First-principles data

Formula  Symmetry  Case  measured  Functional  Computed lowest direct bandgap [eV]
tin dioxide  Fd-3m  -  SnO2 (P42/mnm): band gap 3.7 eV (n-type)  SCAN  2.004
AlGa2InSb4  Pmm2  -0.75% (100) biaxial strain  -  HSE06@PBE  0.855
selenium  P3121  +4.5% biaxial strain in (0001), no Poisson relaxation  unstrained Se (P3221): smallest direct gap 1.95 eV (at an unstated temperature)  HSE06@PBE  1.399
PZT 50/50  I4/m  -  -  DFT (PBE)  2.276
S5Se2Zn7  R3m  -  -  DFT (PBE)  1.258
CaHf2O6Sr  P4/mmm  -  -  hybrid DFT (HSE06)  5.386
CuH2KTe2  Pm  -  -  SCAN  1.130
MgZnO2  Cm  -  MgZnO2 (alloy, P63mc): band gap 4.5 eV (film)  PBE0@PBE  4.438
CdO3Zn2  R3  pressurized to 5 GPa  -  GLLB-SC  1.542
GeHf2O8Si  I-4  pressurized to 6 GPa  -  DFT (PBEsol)  4.767
Zn2SnGeO6  R3  -1.5% biaxial strain in the (0001) plane  -  DFT (r2SCAN)  1.863
GeSi5C6  P31m  -  -  HSE06@PBE  3.280